First-principles data

DFT (LDA) gives ScGa3O6 (space group R3) a calculated band gap of 3.15 eV.

DFT-r2SCAN gives cubic aluminum phosphide(110) (film 7.7 angstroms in thickness) a calculated band gap of 1.70 eV. In experiments on bulk AlP (sphalerite, F-43m), the band gap is 2.5 eV (298 K).

rev-vdW-DF2 predicts that the Hf-Ta compound Hf2Ta3 (space group #12) has a calculated band gap of 0.00 eV.

WC gives zinc-blende GaN (space group F-43m) a calculated band gap of 1.59 eV. As measured, GaN (F-43m) has a band gap of 3.3 eV (cubic).

HSE06@PBE predicts that a 2D slab of Cd3HgCl5Br3 (space group #8) (2-layer stack) has a calculated band gap of 3.71 eV.

DFT-PBE predicts that PdPb2Sn2 (space group P2/c) has a calculated band gap of 0.00 eV.

DFT-PBEsol predicts that the (001) face of titanium ruthenium germanide (TiRuGe) (space group #129) (film 18.2 angstroms in thickness) has a calculated band gap of 0.00 eV.

PBE0@PBE gives a 2D slab of SnO (tin monoxide) (space group #31) (1 layer thick) a calculated band gap of 4.06 eV. Measurements on SnO (P4/nmm) find an optical gap of 4.2 eV (nanostructure, 1 layer, electron energy-loss onset).

TPSS predicts that the (100) face of ZrO2 (zirconia) (space group #29) (film 10.5 angstroms in thickness) (remark: doubtful: the cells may differ in a second way, such as a distortion that only some of them made, so their differences needn't come from the stated change) has a calculated band gap of 3.85 eV. As measured, ZrO2 (phase not stated) has a band gap of 5.8 eV (gate oxide).

PBE0+D3(BJ)-ATM predicts that CaCdGeP2 (space group #186) has a calculated band gap of 1.19 eV.

DFT-HSE06 predicts that the (11-20) surface of Ba2ScTaS6 (space group R-3) (3.5 Å film) has a calculated band gap of 0.97 eV.

HSE06@PBE gives the (11-20) surface of Al2CS (space group R3m) (6.9 Å film) a calculated band gap of 1.98 eV.

HSE06@PBE gives a 2D slab of Sn2Pt2S7Se (space group #8) (1 layer thick) a calculated band gap of 2.41 eV.

WC predicts that 3C-gallium phosphide has a calculated band gap of 1.43 eV. As measured, GaP (F-43m) has a band gap of 2.24 eV (300 K).

r2SCAN+rVV10 predicts that a sheet of WSeTe (space group P-3m1) (3 layers) has a calculated band gap of 0.75 eV.

PBE+D3(BJ) gives the (100) face of Na-Au compound Na2Au3 (space group #71) (film 9.5 angstroms in thickness) a calculated band gap of 0.00 eV.